Calculated properties

r²SCAN+rVV10 gives Fe3Co3Si2 (Pn-3m) a volume of 10.8 Å³/atom.
r2SCAN gives PbY3B (No. 221) a volume of 25.6 Å³/atom.
r²SCAN+U gives Fe2CaSrO6 (No. 225) a volume of 11.1 Å³/atom.
PBE predicts that GaMnSr2O5 (No. 46) has a volume of 13.6 Å³/atom. Measurements on it find a volume of 13.46 Å³/atom (diffraction).
r2SCAN gives Th6InAl (Fm-3m) a volume of 29.6 Å³/atom.
r2SCAN gives BeClF (No. 19) a volume of 16.5 Å³/atom.
PBE gives SrSiN2 (No. 14) a volume of 14.1 Å³/atom. Measurements on it find a volume of 13.71 Å³/atom (150 K, diffraction).
r2SCAN gives GaFeLi2O4 (No. 121) a volume of 10.8 Å³/atom.
r²SCAN+rVV10 predicts that chromium(III) arsenite (CrAsO3) (No. 148) has a volume of 12.9 Å³/atom.
r²SCAN+rVV10 gives InSiI5 (No. 1) a volume of 42.4 Å³/atom.
r²SCAN+rVV10 predicts that Gd4PbO4Br (No. 131) has a volume of 19.9 Å³/atom.
r²SCAN+rVV10 predicts that Cs3Rb3Au2N12 (No. 10) has a volume of 23.0 Å³/atom.